First-principles data

| crystal | space group | case | measured | method | remark | result |
|---|---|---|---|---|---|---|
| hexagonal NbW3S8 | P-6m2 | -2.4% (0001) biaxial strain | - | PBE+D3(BJ) | - | volume 16.9 Å³ per atom |
| Hf3SnS3Se5 | P3m1 | - | - | PBE+D3(BJ) | - | energy of formation -1.23 eV per atom |
| fcc Pt | - | - | density 21450 kg/m³ (cubic, 293 K), a = 3.924 Å (cubic) | GGA-PBEsol | - | density 21.57 g/cm³; mean distance to the nearest neighbour 2.769 Å; lattice constant a 3.916 Å; mean distance from the Pt site to its 12 nearest neighbours 2.769 Å |
| cubic PdSiAs | F-43m | - | - | GGA-PBE | - | energy of formation -0.07 eV per atom |
| monoclinic In4PSb3 | Cm | under biaxial strain of +2.4% in the (010) plane, other dimensions fixed | - | GGA-PBEsol | - | energy relative to the unstrained cell 12.17 meV/atom; mean in-plane stress, positive in tension 2.406 GPa |
| orthorhombic LiMnIrO4 | Imma | - | - | PBE+U | - | lattice constant a 5.893 Å; lattice constant b 6.242 Å; lattice constant c 8.693 Å |
| zinc-blende BP | - | -2% axial strain in the [110] direction | unstrained BP (zinc blende, F-43m): highest zone-centre phonon 794 cm⁻¹ (300 K, Raman scattering) | CHGNet 0.3.0 (machine-learned potential) | without LO-TO splitting | top optical phonon 558 cm⁻¹ |
| orthorhombic LiLaMn2O6 | Pmc2_1 | - | - | PBE+U | - | largest spin moment on one atom 3.220 μB |